* RbAgF2 (space group Cmcm): r2SCAN ΔH_f -2.01 eV per atom
* orthorhombic CoGeN2 (space group Pna21): r2SCAN ΔH_f -0.08 eV per atom
* cubic CdRbBr3 (space group Pm-3m): r²SCAN+rVV10 ΔH_f -1.41 eV per atom; vs experiment: CdRbBr3 (Pnma): formation enthalpy -1.507 eV per atom (by solution calorimetry)
* orthorhombic OsMn2Na3O6 (space group Fddd): r2SCAN ΔH_f -1.71 eV per atom
* Ti2MnFeCo4 (space group R-3m): r2SCAN ΔH_f -0.35 eV per atom
* Ba3SiO4I2 (space group P-1): PBE ΔH_f -2.65 eV per atom
* tetragonal Cd2Hg4Pr (space group I4/mmm): r2SCAN ΔH_f -0.23 eV per atom
* cotunnite PbCl2 (space group Pnma): HSE06 ΔH_f -1.23 eV per atom; vs experiment: formation enthalpy -359 kJ/mol (standard enthalpy quoted from a thermochemical table)
* monoclinic SnK2S2 (space group P21/m): r²SCAN+rVV10 ΔH_f -1.00 eV per atom
* trigonal CrLiO2 (space group P3m1): r²SCAN+U ΔH_f -2.37 eV per atom
* Mg2Tm Laves phase: PBE ΔH_f -0.05 eV per atom
* tetragonal ZrMgN2 (space group I41/amd): r2SCAN ΔH_f -1.62 eV per atom
* (C3H6O)(Br2) (space group C2/c): r²SCAN+D4 ΔH_f -0.28 eV per atom
* KUOsO6 (space group F-43m): r2SCAN ΔH_f -2.24 eV per atom
* hexagonal Au2Pd3Ac (space group P6/mmm), no spin: r²SCAN+rVV10 ΔH_f -0.67 eV per atom
* trigonal Co5Cs8O14 (space group P321): r²SCAN+U ΔH_f -1.22 eV per atom
* NaCa3NbN4 (space group P-1), no spin: PBE ΔH_f -0.97 eV per atom
* α-VSr2O4 (space group I4/mmm): r²SCAN+U ΔH_f -3.01 eV per atom
* C6H8S3 (space group C2): r²SCAN+D4 ΔH_f 0.00 eV per atom
* trigonal Si4C12ClF15 (space group P3): r²SCAN+rVV10 ΔH_f -2.04 eV per atom
* hexagonal TlB2F7 (space group P-6m2): r²SCAN0 ΔH_f -2.96 eV per atom
* SrYCuH6 (space group I4mm): r²SCANh ΔH_f -0.51 eV per atom
* orthorhombic WCu2O4 (space group Imm2): HSE06 ΔH_f -1.28 eV per atom
* spinel-type AlFe2O4: r2SCAN ΔH_f -2.14 eV per atom
* rhombohedral Bi2CsO3I (space group R3m): r²SCAN+rVV10 ΔH_f -1.37 eV per atom
* monoclinic Ni3Na5F18 (space group C2): r²SCAN+U ΔH_f -2.12 eV per atom
* OsC3O3I3 (space group P-1): r²SCAN+D3 ΔH_f -0.57 eV per atom
* monoclinic CoLuLa2O6 (space group P21/c): r2SCAN ΔH_f -3.14 eV per atom
* hexagonal PrBr3 (space group P63/m): r²SCAN+rVV10 ΔH_f -2.20 eV per atom; vs experiment: formation enthalpy -225 kcal/mol, or -2.44 eV/atom (298 K)
* rhombohedral Sn2AgP2 (space group R-3m): r2SCAN ΔH_f 0.08 eV per atom
* triclinic Ag6Cs12F19 (space group P-1): r2SCAN ΔH_f -2.30 eV per atom
* TlCd(NO2)3 (space group Cm): r2SCAN ΔH_f -0.46 eV per atom